r²SCAN+rVV10 run on triclinic IrV2O7 [P-1, no. 2] finished: volumetric mass density = 6.65 g/cm3, energy above the convex hull of competing phases = 102 meV/atom, cohesive energy = 5.69 eV/atom, DOS at E_F = 0.27 per eV per atom
r²SCAN+rVV10 run on MgAl2Se4 [P-42m] finished: formation energy per atom = -1.13 eV/atom
AFQMC on cohesion (against r²SCAN) run on ilmenite-type lithium metaarsenate finished: AFQMC correction to the cohesive energy = 0.06 eV/atom
r²SCAN run on orthorhombic antimony trifluoride (SbF3) [Ama2, no. 40] finished: atomic volume = 16.4 Å^3/atom [lab value: volume = 16.76 Å³/atom (diffraction)]
r²SCAN run on TbCrMo5S8 [P1] finished: formation energy per atom = -1.04 eV/atom
r²SCAN run on orthorhombic Ga6Se [Pbcm, no. 57] finished: total magnetic moment per atom = 0.00 μB per atom
r²SCAN+U fit to orders, Monte Carlo run on tetragonal cuprous ferrite (CuFeO2) [P41212, no. 92], transition: Néel finished: T_N from exchange constants fitted to spin-configuration energies = 548 K [lab value: CuFeO2 (3R delafossite, R-3m): Néel temperature = 14 K (upper transition, to partially disordered amplitude-modulated state)]
r²SCAN run on tetragonal Nb5Se4 [I4/m, no. 87] finished: formation energy per atom = -0.80 eV/atom
r²SCAN run on SrRuO5 [P6422] finished: volumetric mass density = 3.75 g/cm3, energy above the convex hull of competing phases = 53 meV/atom, cohesive energy = 4.69 eV/atom
r²SCAN run on hexagonal LiFe3Co3AsP3 [P-6m2, no. 187] finished: volumetric mass density = 6.53 g/cm3, energy above the convex hull of competing phases = 84 meV/atom, cohesive energy = 4.27 eV/atom, DOS at E_F = 0.25 per eV per atom
r²SCAN run on monoclinic Si3B4 [P2/m, no. 10] finished: formation energy per atom = 0.06 eV/atom
r²SCAN run on orthorhombic Ti3BC [Cmcm, no. 63] finished: modulus of rigidity (G) = 131 GPa, elastic modulus = 321 GPa
r²SCAN run on rhombohedral CrTi2V2S6 [R-3, no. 148] finished: volumetric mass density = 3.98 g/cm3, energy above the convex hull of competing phases = 42 meV/atom, cohesive energy = 4.99 eV/atom, DOS at E_F = 0.36 per eV per atom
r²SCAN run on NbIn2Sn [P-1], no spin finished: volumetric mass density = 7.79 g/cm3, cohesive energy = 3.66 eV/atom, DOS at E_F = 0.367 per eV per atom
r²SCAN run on α-MnMoO4 [C2/m] finished: calculated E_g = 1.92 eV
r²SCAN run on Mo3N2H [P63/mmc] finished: formation energy per atom = -0.40 eV/atom